Computed values

Crystal, Symmetry, Case, Method, Result, experiment
Rh3Li2NaSe6, R-3, constrained to the NaLi2Rh3S6 lattice, SCAN0, calculated smallest direct gap 2.293 eV, -
post-perovskite PtCaO3, -, -, HSE12, calculated smallest direct gap 3.676 eV, -
BeLi2SiTe4, P1, "+4.5% biaxial strain in (001), no Poisson relaxation", PBEsol+D3, calculated smallest direct gap 0.611 eV, -
Na6AsPS8, Pm, +1% uniaxial strain along [001], HSE06, calculated smallest direct gap 3.437 eV, -
Zr2BiKO6, R3, -, PBEsol+U, calculated smallest direct gap 3.542 eV, -
In3Al2Sb3As2, Cm, at 0.5 GPa, PBE0, calculated smallest direct gap 1.439 eV, -
C7H7NO2Te4, P21/c, -, rVV10, calculated smallest direct gap 0.751 eV, -
molybdenum hexafluoride, Im-3m, under 6 GPa pressure, RS-DDH, calculated smallest direct gap 8.561 eV, -
beta-lead monoxide, -, +2.4% equibiaxial strain in (100), r2SCAN+rVV10, calculated smallest direct gap 2.669 eV, "unstrained PbO (P4/nmm): smallest direct gap = 2.84 eV (300 K, optical absorption)"
1T-platinum(IV) sulfide, P-3m1, -, DD-PBE0, calculated smallest direct gap 1.293 eV, -
In2Sc3YN6, Amm2, "-3.6% biaxial strain in (001), no Poisson relaxation", r2SCAN, calculated smallest direct gap 1.200 eV, -
layered lithium niobite, -, -1.2% axial strain in the [11-20] direction, HSE06, "calculated smallest direct gap 2.379 eV; hole mass (harmonic mean over directions) 0.640 m_e; energy relative to the unstrained cell 2.044 meV/atom; uniaxial stress, positive in tension -5.381 GPa", -
NaAg3HfTe4, P-43m, -, HSE06, calculated smallest direct gap 2.964 eV, -
tetragonal zircon BiVO4, I41/amd, +2.4% biaxial strain in the (001) plane, PBE0, calculated smallest direct gap 4.711 eV, -
zirconium molybdate, P-3m1, -, HSE06+D3, calculated smallest direct gap 4.795 eV, -
C7H10O5, P1, -, GW (G₀W₀@r2SCAN), calculated smallest direct gap 8.590 eV, -